As1 Ga1 In1 P1 in #156 was studied in GFN1-xTB (tight binding) (remark: without LO-TO splitting), where its top zone-centre optical mode equals 378 1/cm.
Nb5 W1 in #12 was studied in PET-MAD-S 1.6 (machine-learned potential) (remark: without LO-TO splitting), where its top zone-centre optical mode equals 199 1/cm.
W4Al3 in I4/mmm was studied in PBEsol (remark: without LO-TO splitting), where its top zone-centre optical mode equals 375 1/cm.
Cu1 Zn1 Zr4 in #123 was studied in MACE-MPA-0 (machine-learned potential) (remark: without LO-TO splitting), where its top zone-centre optical mode equals 180 1/cm.
La2 Mg2 Pd1 in #139 was studied in r2SCAN (remark: without LO-TO splitting), where its top zone-centre optical mode equals 219 1/cm.
Within PET-OMat-S (machine-learned potential), manganese aluminium boride MAB phase in #65 (+2% uniaxial strain along [100], other dimensions held) (remark: without LO-TO splitting) is found to have a top zone-centre optical mode of 859 1/cm.
Within LDA, Sn1 V2 in #139 (remark: without LO-TO splitting) is found to have a top zone-centre optical mode of 293 1/cm.
Au1 La1 O2 in #166 was studied in N12 (remark: without LO-TO splitting), where its top zone-centre optical mode equals 624 1/cm.
Within PET-MAD-S 1.6 (machine-learned potential), Ag2 Mg1 Se4 Si1 in #121 (-3% uniaxial strain along [001]) (remark: without LO-TO splitting) is found to have a top zone-centre optical mode of 402 1/cm.
Au2 S1 Se3 Tl2 in #38 (+2.4% uniaxial strain along [010]) was studied in PBEsol (remark: without LO-TO splitting), where its top zone-centre optical mode equals 305 1/cm.
Within r2SCAN, KTe in Pbam (-1.6% biaxial strain in the (001) plane) (remark: without LO-TO splitting) is found to have a top zone-centre optical mode of 157 1/cm.
Within PBEsol, ScNi2Al in P4/mmm (remark: without LO-TO splitting) is found to have a top zone-centre optical mode of 327 1/cm.
Within r2SCAN, Al1 Au1 Hf1 in #216 (remark: without LO-TO splitting) is found to have a top zone-centre optical mode of 261 1/cm.
Hg6ZnS2Se5 in R3m was studied in r2SCAN (remark: without LO-TO splitting), where its top zone-centre optical mode equals 259 1/cm.
Ba1 Ga1 Sr2 in #99 was studied in r2SCAN (remark: without LO-TO splitting), where its top zone-centre optical mode equals 114 1/cm.
Within PBEsol, V2Pt3Zn in P4/mmm (-0.75% uniaxial strain along [001]) (remark: without LO-TO splitting) is found to have a top zone-centre optical mode of 311 1/cm.
Al4 As3 N1 in #38 (+3% biaxial strain in the (010) plane, other dimensions held) was studied in PBEsol (remark: without LO-TO splitting), where its top zone-centre optical mode equals 527 1/cm.
Within PET-OMat-S (machine-learned potential), Hg4 S1 Se2 Te1 in #6 (remark: without LO-TO splitting) is found to have a top zone-centre optical mode of 219 1/cm.
ordered In$_{0.75}$Al$_{0.25}$As in #25 was studied in LDA (remark: without LO-TO splitting), where its top zone-centre optical mode equals 347 1/cm.
Within HSE12s, ZrAuGe2 in P4/nmm (remark: without LO-TO splitting) is found to have a top zone-centre optical mode of 220 1/cm.
Al2 Cs2 P2 S1 in #12 (+2% biaxial strain in the (001) plane) was studied in HSE12s+SOC (remark: without LO-TO splitting), where its top zone-centre optical mode equals 426 1/cm.
Cu1 La2 Sc1 in #99 was studied in PBEsol (remark: without LO-TO splitting), where its top zone-centre optical mode equals 165 1/cm.
Within r2SCAN, Ba4 O1 P2 in #64 (+1% biaxial strain in the (001) plane, other dimensions held) (remark: without LO-TO splitting) is found to have a top zone-centre optical mode of 376 1/cm.
Within PBEsol, V2Ir3In in P4/mmm (remark: without LO-TO splitting) is found to have a top zone-centre optical mode of 312 1/cm.
Within PET-OMAD-S (machine-learned potential), Ba1 La2 Mg3 in #123 (-4.5% uniaxial strain along [110], other dimensions held) (remark: without LO-TO splitting) is found to have a top zone-centre optical mode of 219 1/cm.
Within HSE12s, Cr1 Mo1 N1 in #129 (on the lattice of NbCrN) (remark: without LO-TO splitting) is found to have a top zone-centre optical mode of 550 1/cm.
Zn4S3Se in P-4m2 (at 4 GPa) was studied in HSE06 (remark: without LO-TO splitting), where its top zone-centre optical mode equals 348 1/cm.
NaInSe2 in P-3m1 was studied in PBEsol (remark: without LO-TO splitting), where its top zone-centre optical mode equals 212 1/cm.
ordered GaSe$_{0.5}$S$_{0.5}$ in #160 was studied in HSE06+D3(BJ) (remark: without LO-TO splitting), where its top zone-centre optical mode equals 359 1/cm. As measured, GaSe0.5S0.5 (alloy, layered hexagonal, P63/mmc) has a highest zone-centre phonon of 340 cm⁻¹ (Raman spectroscopy).
Within vdW-DF3-opt2, Ag1 H1 Te1 in #11 (on the lattice of NaHTe) (remark: without LO-TO splitting) is found to have a top zone-centre optical mode of 1787 1/cm.
Al1 K1 Se1 Te1 in #24 (+2.4% uniaxial strain along [010]) was studied in r2SCAN (remark: without LO-TO splitting), where its top zone-centre optical mode equals 374 1/cm.
Within r2SCAN, As2 Ge2 Nb1 Zr1 in #99 (on the lattice of HfZrGe2As2) (remark: without LO-TO splitting) is found to have a top zone-centre optical mode of 239 1/cm.